Calculated properties

With PET-MAD-S 1.6 (machine-learned potential), we obtain for Rb2Hg3Ti2S8 in P-1, No. 2 a Hill-averaged shear modulus G_H of 5.55 GPa, a VRH Young's modulus of 14.99 GPa, a ν_VRH of 0.350, a v_L (polycrystal) of 2.328 km s⁻¹, a S-wave velocity of the polycrystalline material of 1.119 km s⁻¹ and a Θ_D (elastic) of 123.2 K. Calculations on Ti7NbS8 in P-6m2, No. 187 with DFT-r2SCAN yield a volume per atom of 15.0 Å^3/atom. Calculations on MgHfZnCd in Cm, No. 8 with PET-OMAD-S (machine-learned potential) yield a formation energy of -0.10 eV atom⁻¹. Calculations on Li4Sc3InTe8 in C2/m, No. 12 with MS1 (remark: doubtful: the gap is so narrow that the bands may be inverted) yield a m_e* of 0.17 m₀. Calculations on Fe4Pd3 in I4/mmm with MACE-MPA-0 (machine-learned potential) yield a formation energy of -0.02 eV atom⁻¹. With DFT-PBEsol, we obtain for AlB3P3As in Cm, No. 8 a formation energy of -0.12 eV atom⁻¹. With DFT-r2SCAN, we obtain for BiGaSO6 in P312, No. 149 a volume per atom of 11.3 Å^3/atom. Calculations on La2Ni4ZnTl3 in P-4m2, No. 115 with DFT (LDA) yield a calculated energy gap of 0.00 eV. Calculations on Fe5Ge2 in Ibam, No. 72 (+1% biaxial strain parallel to (001)) with DFT-r2SCAN (remark: doubtful: it relaxed to a cell whose proportions differ from the given one's by over 8%) yield a volume per atom of 12.9 Å^3/atom. With SOGGA11, we obtain for CaFe2B2 in I4/mmm, No. 139 a mean density of states in a window of roughly ±0.4 eV centred on E_F of 0.762 states/eV per atom, a maximum local spin moment of 0.748 Bohr magnetons, a MAE per atom (> 0 for easy axis) of -0.004 meV atom⁻¹, a MCA energy density (+ easy axis, − easy plane) of -0.052 MJ/m³ and a local orbital moment on the most magnetic species of 0.017 Bohr magnetons. Calculations on CrTi5HfN7 in R3m with DFT-PBEsol yield a mean density of states in a window of roughly ±0.4 eV centred on E_F of 0.392 states/eV per atom, a spin polarization around the Fermi energy of -1.16 % and a maximum local spin moment of 1.923 Bohr magnetons. With mBEEF, we obtain for ZrRh6Al in P4/mmm (-2% biaxial strain in the (001) plane) a calculated energy gap of 0.00 eV. Calculations on MoCu12 in Im-3, No. 204 with DFT-r2SCAN yield a mean density of states in a window of roughly ±0.4 eV centred on E_F of 0.532 states/eV per atom. With PBEsol+DMFT, we obtain for Y5Ti3N8 in R-3m, No. 166 a maximum long-time d-shell magnetic moment in the paramagnetic phase of 0.098 Bohr magnetons, a largest instantaneous d-shell magnetic moment of 1.361 Bohr magnetons and a QP mass enhancement of 1.122. With PET-OMat-S (machine-learned potential), we obtain for boron nitride (BN) in F-43m, No. 216 (-2% biaxial strain parallel to (111)) a volume per atom of 5.7 Å^3/atom. In the lab, unstrained BN (F-43m) shows a volume of 5.91 Å³/atom (diffraction). Calculations on BaFe2Se4 in I4/m, No. 87 (+1.5% biaxial strain parallel to (001)) with PET-OMat-S (machine-learned potential) (remark: not the ground state) yield a volume per atom of 25.8 Å^3/atom. With PET-OMat-S (machine-learned potential), we obtain for LaYFe2CGe2 in Cm, No. 8 a B_0 of 97 GPa. With DFT-HSE06, we obtain for In4BiAs2Sb in C222, No. 21 (ordered C222 structure) (remark: doubtful: it includes the strain energy of another functional's geometry) an energy relative to the P-4m2 ordering of 0.904 meV atom⁻¹. Calculations on NaFeSb2O6 in R3, No. 146 with PET-OMat-S (machine-learned potential) (remark: not the ground state) yield a lowest zone-center optical phonon frequency (negative if imaginary) of 129.7 cm⁻¹. With DFT-r2SCAN, we obtain for VAsSiO in Pmma, No. 51 (using the CrAsSiO cell parameters) a mean density of states in a window of roughly ±0.2 eV centred on E_F of 0.349 states/eV per atom, a spin polarization around the Fermi energy of -20.39 % and a maximum local spin moment of 1.687 Bohr magnetons. Calculations on MnGa2S2Se2 in P1, No. 1 with r2SCAN+rVV10 yield a m_h* (harmonic average over directions) of 0.479 m₀ and a maximum local spin moment of 4.342 Bohr magnetons. Calculations on PbSn4Se5 in C2/m, No. 12 with DFT (LDA) (remark: doubtful: it includes the strain energy of another functional's geometry) yield a formation energy of -0.43 eV atom⁻¹. With DFT-PBEsol, we obtain for NbGe2 in I4/mmm (+0.75% biaxial strain in the (001) plane) a volume per atom of 16.1 Å^3/atom. With SevenNet-0 (machine-learned potential), we obtain for V3Nb3Ge2Si in P-62m, No. 189 a volume per atom of 15.2 Å^3/atom.